First-principles data

Task: estimate the DFT-r2SCAN result for monoclinic F4KSc (C2/m).
Answer: stiffness coefficient c11 40.5 GPa, stiffness coefficient c12 14.5 GPa, stiffness coefficient c13 20.0 GPa, stiffness coefficient c22 158 GPa, stiffness coefficient c23 25.7 GPa and stiffness coefficient c33 77.3 GPa

Task: estimate the DFT-r2SCAN result for orthorhombic BaFe2OS2 (Pmmn).
Answer: stiffness coefficient c11 102 GPa, stiffness coefficient c12 36.0 GPa, stiffness coefficient c13 29.0 GPa, stiffness coefficient c22 89.0 GPa, stiffness coefficient c23 44.7 GPa and stiffness coefficient c33 83.2 GPa

Q: What does r2SCAN+rVV10 give for monoclinic GeS4Sr2 (P2_1/m)?
A: The stiffness coefficient c46 is -4.3 GPa.

Q: What does DFT-r2SCAN give for β-CuGaO2?
A: The stiffness coefficient c11 is 85.7 GPa, the stiffness coefficient c12 is 62.0 GPa, the stiffness coefficient c13 is 21.3 GPa, the stiffness coefficient c22 is 249 GPa, the stiffness coefficient c23 is 49.7 GPa and the stiffness coefficient c33 is 92.1 GPa.

Task: estimate the DFT-r2SCAN result for hexagonal GeHfRu (P-62m).
Answer: stiffness coefficient c11 339 GPa, stiffness coefficient c12 136 GPa, stiffness coefficient c13 142 GPa, stiffness coefficient c33 306 GPa and stiffness coefficient c44 110 GPa

Task: estimate the DFT-r2SCAN result for tetragonal Ba3Mg2Sr (P4mm).
Answer: stiffness coefficient c11 24.4 GPa, stiffness coefficient c12 7.9 GPa, stiffness coefficient c13 8.2 GPa, stiffness coefficient c33 21.4 GPa, stiffness coefficient c44 10.8 GPa and stiffness coefficient c66 13.2 GPa

Task: estimate the DFT-r2SCAN result for orthorhombic Ir5Si4Sr2 (Fmmm).
Answer: stiffness coefficient c44 72.8 GPa, stiffness coefficient c55 104 GPa and stiffness coefficient c66 54.3 GPa

Q: What does DFT-r2SCAN give for SrAg2ZnAl (Imm2)?
A: The stiffness coefficient c11 is 82.9 GPa, the stiffness coefficient c12 is 40.8 GPa, the stiffness coefficient c13 is 53.6 GPa, the stiffness coefficient c22 is 76.0 GPa, the stiffness coefficient c23 is 59.0 GPa and the stiffness coefficient c33 is 82.9 GPa.

Q: What does DFT-r2SCAN give for MgPtCuAu (Pmmm)?
A: The stiffness coefficient c44 is 95.3 GPa, the stiffness coefficient c55 is 81.5 GPa and the stiffness coefficient c66 is 70.4 GPa.

Task: estimate the DFT-r2SCAN result for La5Pb3 (P63/mcm).
Answer: stiffness coefficient c11 88.0 GPa, stiffness coefficient c12 36.4 GPa, stiffness coefficient c13 28.2 GPa, stiffness coefficient c33 64.2 GPa and stiffness coefficient c44 24.9 GPa

Task: estimate the DFT-r2SCAN result for sillimanite (Al2SiO5) (Pnma).
Answer: stiffness coefficient c11 228 GPa, stiffness coefficient c12 126 GPa, stiffness coefficient c13 108 GPa, stiffness coefficient c22 416 GPa, stiffness coefficient c23 94.5 GPa and stiffness coefficient c33 301 GPa

Task: estimate the DFT-r2SCAN result for orthorhombic Ca3GeSi3Sr (Pmm2).
Answer: stiffness coefficient c44 33.5 GPa, stiffness coefficient c55 35.1 GPa and stiffness coefficient c66 51.5 GPa

Task: estimate the DFT-r2SCAN result for cubic Y2O3 (Ia-3).
Answer: stiffness coefficient c11 223 GPa, stiffness coefficient c12 112 GPa and stiffness coefficient c44 74.6 GPa
As measured, it has a C11 of 224 GPa (cubic), a C12 of 112.4 GPa (single crystal, 295 K, Brillouin spectroscopy) and a C44 of 67 GPa (cubic, single crystal, 298 K).

Task: estimate the DFT-r2SCAN result for SrMnAl11 (C2/m).
Answer: stiffness coefficient c11 143 GPa, stiffness coefficient c12 39.6 GPa, stiffness coefficient c13 49.0 GPa, stiffness coefficient c22 142 GPa, stiffness coefficient c23 49.7 GPa and stiffness coefficient c33 92.9 GPa

Task: estimate the r2SCAN+rVV10 result for triclinic Bi4Cu2LaO12Sr3 (P1).
Answer: stiffness coefficient c45 -0.4 GPa, stiffness coefficient c46 0.1 GPa and stiffness coefficient c56 -0.5 GPa

Q: What does r2SCAN+U give for VOF2 (P1)?
A: The stiffness coefficient c44 is 61.9 GPa, the stiffness coefficient c55 is 56.7 GPa, the stiffness coefficient c66 is 56.1 GPa, the stiffness coefficient c14 is 27.4 GPa, the stiffness coefficient c15 is 0.7 GPa and the stiffness coefficient c16 is -0.4 GPa.

Task: estimate the DFT-r2SCAN result for MoNi5Zn4 (P4/mmm).
Answer: stiffness coefficient c11 305 GPa, stiffness coefficient c12 102 GPa, stiffness coefficient c13 158 GPa, stiffness coefficient c33 227 GPa, stiffness coefficient c44 129 GPa and stiffness coefficient c66 66.2 GPa

Q: What does DFT-r2SCAN give for orthorhombic AuNTa3 (Cmcm)?
A: The stiffness coefficient c44 is 57.6 GPa, the stiffness coefficient c55 is 85.4 GPa and the stiffness coefficient c66 is 135 GPa.

Task: estimate the DFT-r2SCAN result for monoclinic Ge4Pd2Sr3 (C2/m).
Answer: stiffness coefficient c44 33.3 GPa, stiffness coefficient c55 44.5 GPa, stiffness coefficient c66 32.2 GPa, stiffness coefficient c15 -9.7 GPa, stiffness coefficient c25 -16.0 GPa and stiffness coefficient c35 -19.6 GPa

Task: estimate the r2SCAN+rVV10 result for (C4H6O2N2)(C2H2O4)·2H2O (P-1).
Answer: stiffness coefficient c11 81.0 GPa, stiffness coefficient c12 17.3 GPa, stiffness coefficient c13 12.6 GPa, stiffness coefficient c22 29.1 GPa, stiffness coefficient c23 15.9 GPa and stiffness coefficient c33 22.2 GPa

Q: What does DFT-r2SCAN give for rhombohedral AuMg4Pt2Rh (R-3m) (remark: elastically unstable)?
A: The stiffness coefficient c11 is 184 GPa, the stiffness coefficient c12 is 112 GPa, the stiffness coefficient c13 is 68.5 GPa, the stiffness coefficient c33 is 227 GPa, the stiffness coefficient c44 is -4.8 GPa and the stiffness coefficient c14 is -58.7 GPa.

Q: What does DFT-r2SCAN give for orthorhombic CrNiP (Pnma)?
A: The stiffness coefficient c44 is 112 GPa, the stiffness coefficient c55 is 97.8 GPa and the stiffness coefficient c66 is 105 GPa.

Q: What does DFT-r2SCAN give for Sc3NiZn8 (R3m)?
A: The stiffness coefficient c11 is 174 GPa, the stiffness coefficient c12 is 65.8 GPa, the stiffness coefficient c13 is 54.3 GPa, the stiffness coefficient c33 is 156 GPa, the stiffness coefficient c44 is 51.0 GPa and the stiffness coefficient c14 is -7.4 GPa.

Task: estimate the r2SCAN+rVV10 result for CoTaTe2 (P21/c).
Answer: stiffness coefficient c44 41.5 GPa, stiffness coefficient c55 34.6 GPa, stiffness coefficient c66 10.4 GPa, stiffness coefficient c15 -12.1 GPa, stiffness coefficient c25 -6.4 GPa and stiffness coefficient c35 -37.5 GPa

Q: What does r2SCAN+rVV10 give for C22H20N2O8 (P-1)?
A: The stiffness coefficient c45 is 2.9 GPa, the stiffness coefficient c46 is 0.9 GPa and the stiffness coefficient c56 is -1.7 GPa.

Q: What does DFT-r2SCAN give for tetragonal Cs2O7Pa2Sr (I4/mmm)?
A: The stiffness coefficient c11 is 173 GPa, the stiffness coefficient c12 is 41.5 GPa, the stiffness coefficient c13 is 33.8 GPa, the stiffness coefficient c33 is 82.0 GPa, the stiffness coefficient c44 is 20.2 GPa and the stiffness coefficient c66 is 42.7 GPa.

Q: What does DFT-r2SCAN give for cubic CIn2NSc6 (Fm-3m)?
A: The stiffness coefficient c11 is 226 GPa, the stiffness coefficient c12 is 49.8 GPa and the stiffness coefficient c44 is 90.2 GPa.

Task: estimate the r2SCAN+rVV10 result for triclinic C12H8CdN2O3S2 (P-1).
Answer: stiffness coefficient c44 17.1 GPa, stiffness coefficient c55 4.1 GPa, stiffness coefficient c66 5.9 GPa, stiffness coefficient c14 0.3 GPa, stiffness coefficient c15 -2.3 GPa and stiffness coefficient c16 0.2 GPa

Task: estimate the DFT-r2SCAN result for orthorhombic Ag6La5Sc (Immm).
Answer: stiffness coefficient c11 77.5 GPa, stiffness coefficient c12 50.5 GPa, stiffness coefficient c13 35.6 GPa, stiffness coefficient c22 80.4 GPa, stiffness coefficient c23 46.7 GPa and stiffness coefficient c33 75.8 GPa

Q: What does r2SCAN+rVV10 give for triclinic C16H15 (P-1)?
A: The stiffness coefficient c24 is -1.4 GPa, the stiffness coefficient c25 is 0.1 GPa, the stiffness coefficient c26 is 1.5 GPa, the stiffness coefficient c34 is 2.0 GPa, the stiffness coefficient c35 is 0.3 GPa and the stiffness coefficient c36 is 2.1 GPa.

Task: estimate the DFT-r2SCAN result for monoclinic Al2O4Sr (C2).
Answer: stiffness coefficient c46 3.5 GPa

Task: estimate the r2SCAN+U result for monoclinic CrMnO6Sc2 (P2_1/c).
Answer: stiffness coefficient c11 322 GPa, stiffness coefficient c12 152 GPa, stiffness coefficient c13 123 GPa, stiffness coefficient c22 443 GPa, stiffness coefficient c23 126 GPa and stiffness coefficient c33 188 GPa